Computed values

DFT-LDA run on Ta2V3W [R-3m] finished: formation energy = -0.1 eV per atom
vdW-DF-cx run on ScSb3Se4S2 [Pm] finished: volume = 25 Å³ per atom
RS-DDH run on I6Li2Sn [R-3] finished: theoretical smallest direct gap = 2.461 eV
r2SCAN meta-GGA run on CaSnC4N4S4 [C2] finished: volume = 18 Å³ per atom
vdW-DF3-opt1 run on CdHfTa [P4/nmm] finished: theoretical band gap = 0.0 eV
DD-RSH-CAM run on hexagonal LiO [P63/mmc] finished: theoretical smallest direct gap = 7.002 eV [measured: optical gap 3.0 eV (powder, 295 K, UV/Vis diffuse reflectance)]
r2SCAN+SOC run on V6MoRh [Cmmm] finished: density of states within about 0.2 eV of the Fermi level = 0.840 states/eV per atom
r2SCAN meta-GGA run on CsCl-type CdO finished: density of states within about 0.2 eV of the Fermi level = 0.282 states/eV per atom, mean Fermi velocity = 1.454 10⁵ m/s, energy relative to the zinc blende structure = 324.1 meV/atom
DFT (PBEsol) run on InMgNi [I4mm] finished: theoretical band gap = 0.0 eV
WC run on PbSiSn8 [I-4], on the lattice of Sn8GeSi finished: density of states within about 0.2 eV of the Fermi level = 0.046 states/eV per atom
HSE06+D3 run on CdI2-type SiS2 [P-3m1], +0.5% uniaxial strain along [11-20] finished: lowest optical phonon at the zone centre (negative if imaginary) = 241.2 cm⁻¹
HSE06 hybrid DFT run on InNi3Sn2 [Cmmm] finished: theoretical band gap = 0.0 eV
SCAN+rVV10 run on Ga3Os [P42/mnm] finished: theoretical smallest direct gap = 1.054 eV
MACE-MPA-0 (machine-learned potential) run on AgCuGeTe4Zn [I-4] finished: bulk modulus = 40 GPa
r2SCAN meta-GGA run on Ba2BiKO5 [Immm], -3% biaxial strain in the (010) plane, other dimensions held finished: mean distance to the nearest neighbour = 2.292 Å, shortest distance from K to its first shell of neighbours = 3.140 Å, longest distance from K to its first shell of neighbours = 3.240 Å
r2SCAN meta-GGA run on In2B2PSb3 [P3m1] finished: density = 5.654 g/cm³, mean distance to the nearest neighbour = 2.326 Å, lattice constant a = 3.986 Å, lattice constant c = 13.82 Å, mean distance from the B site to its 4 nearest neighbours = 2.343 Å